First-principles data

crystal; symmetry; system; theory; result; observed
triclinic ZrTi₃O₈; P1, #1; biaxial ε∥ = -1%, (001) plane; DFT (LDA); cell volume per atom 11.6 Å³/atom; -
rhombohedral Nb₃W₃PtAl; R3, #146; -; DFT (r2SCAN); formation energy per atom -0.18 eV per atom; -
monoclinic ScB₃N₄; C2/m, #12; -; DFT (LDA); formation energy per atom -1.55 eV per atom; -
hexagonal Sn₂CGe; P-6m2, #187; -; rev-vdW-DF2; calculated bandgap 0.00 eV; -
WMoS₄; -; ultrathin sheet, uniaxial ΔL/L0 = -1% along the in-plane direction orthogonal to a shortest lattice vector; DFT (r2SCAN); "strain-induced change in total energy 1.346 meV atom⁻¹; σ2D (uniaxial, tensile positive) -1.414 N/m"; -
rhombohedral Co₂CrFe₃O₈; R-3m, #166; biaxial ε∥ = +1.5%, (0001) plane; MACE-MPA-0 (machine-learned potential); cell volume per atom 11.4 Å³/atom; -
hexagonal diamond Sn; -; -; DFT-PBEsol; cell volume per atom 34.8 Å³/atom; Sn (I41/amd): volume 27.06 Å³/atom (298 K, diffraction)
tetragonal TeMoO₆; P4/mbm, #127; pressurized to 20 GPa; DFT-PBEsol; cell volume per atom 11.5 Å³/atom; -
tetragonal Bi₂OSCl₂; P-4m2, #115; -; PBE+D3(BJ); formation energy per atom -0.89 eV per atom; -
WMoP3Sb; Cm; -; DFT (r2SCAN); formation energy per atom -0.24 eV per atom; -
Li3Zn; Fm-3m; on the lattice of Li3Au; vdW-DF2; lowest optical phonon frequency at Γ (imaginary shown as negative) 140.5 cm-1; -
tetragonal K₂TaNbO₆; P4mm, #99; biaxial ε∥ = +1%, (001) plane; vdW-DF-C09; calculated direct band gap 1.853 eV; -